DFT results

[phonons alone in r²SCAN, at 300 K] CoGe (P-62m), spin-orbit: if heavy: intrinsic (phonon-limited) resistivity ρ at 300 K = 6.44 uOhm cm, electronic mean free path ℓ at T = 300 K from r²SCAN, with any spin–orbit coupling correction included = 18.3 nm; vs lab value: CoGe (P213): resistivity 120 μΩ cm (300 K)
[the Boltzmann equation for a metal (on r²SCAN's electron-phonon coupling, with PBEsol's spin-orbit correction)] Pt4ZnSi3 (Pm), spin-orbit: if heavy: intrinsic (phonon-limited) resistivity ρ at 300 K = 28.48 uOhm cm, r2SCAN electron-phonon resistivity at 300 K in the lowest-resistivity direction, including any SOC correction = 14.74 uOhm cm, r2SCAN electrical resistivity anisotropy ratio (max/min, including any SOC correction) = 3.87, electronic mean free path ℓ at T = 300 K = 8.3 nm, Drude relaxation time at 300 K (r2SCAN, with any spin-orbit correction) = 10.4 fs, r2SCAN resistivity of a square wire of width 8 nm at 300 K, including any spin-orbit correction = 24.2 uOhm cm
[phonons alone in r²SCAN, at 300 K] ordered ScGa0.5Al2.5 (P4/mmm), spin-orbit: if heavy: intrinsic (phonon-limited) resistivity ρ at 300 K = 7.43 uOhm cm, electronic mean free path ℓ at T = 300 K from r²SCAN, with any spin–orbit coupling correction included = 19.4 nm
[the Boltzmann equation for a metal (on r²SCAN's electron-phonon coupling, with PBEsol's spin-orbit correction)] Hf4CN3 (Pm-3m), spin-orbit: if heavy: intrinsic (phonon-limited) resistivity ρ at 300 K = 15.05 uOhm cm, r2SCAN electron-phonon resistivity at 300 K in the lowest-resistivity direction, including any SOC correction = 15.05 uOhm cm, r2SCAN electrical resistivity anisotropy ratio (max/min, including any SOC correction) = 1.00, electronic mean free path ℓ at T = 300 K from r²SCAN, with any spin–orbit coupling correction included = 6.1 nm, Drude relaxation time at 300 K (r2SCAN, with any spin-orbit correction) = 5.8 fs, r2SCAN resistivity of a square wire of width 8 nm at 300 K, including any spin-orbit correction = 23.3 uOhm cm
[phonons alone in PBEsol, with the spins held in order, at 300 K] Mn3Si (Pm-3m): intrinsic (phonon-limited) resistivity ρ at 300 K = 47.82 uOhm cm, phonon-limited electron mean free path at 300 K = 2.3 nm; vs lab value: Mn3Si (Fm-3m): resistivity 160 μΩ cm (293 K)
[the Boltzmann equation for a metal (on r²SCAN's electron-phonon coupling, with PBEsol's spin-orbit correction)] In2AsTe (R-3m), spin-orbit: if heavy: intrinsic (phonon-limited) resistivity ρ at 300 K = 12.26 uOhm cm, r2SCAN electron-phonon resistivity at 300 K in the lowest-resistivity direction, including any SOC correction = 11.66 uOhm cm, r2SCAN electrical resistivity anisotropy ratio (max/min, including any SOC correction) = 1.17, electronic mean free path ℓ at T = 300 K from r²SCAN, with any spin–orbit coupling correction included = 16.0 nm, Drude relaxation time at 300 K (r2SCAN, with any spin-orbit correction) = 11.8 fs, r2SCAN resistivity of a square wire of width 8 nm at 300 K, including any spin-orbit correction = 35.2 uOhm cm
[phonons alone in r²SCAN, at 300 K] K3Tc4O12 (P4/mmm), spin-orbit: if heavy: intrinsic (phonon-limited) resistivity ρ at 300 K = 8.81 uOhm cm, electronic mean free path ℓ at T = 300 K from r²SCAN, with any spin–orbit coupling correction included = 14.2 nm
[phonons alone in r²SCAN, at 300 K] Sc3TcC4 (Immm), spin-orbit: if heavy: intrinsic (phonon-limited) resistivity ρ at 300 K = 45.39 uOhm cm, electronic mean free path ℓ at T = 300 K from r²SCAN, with any spin–orbit coupling correction included = 7.3 nm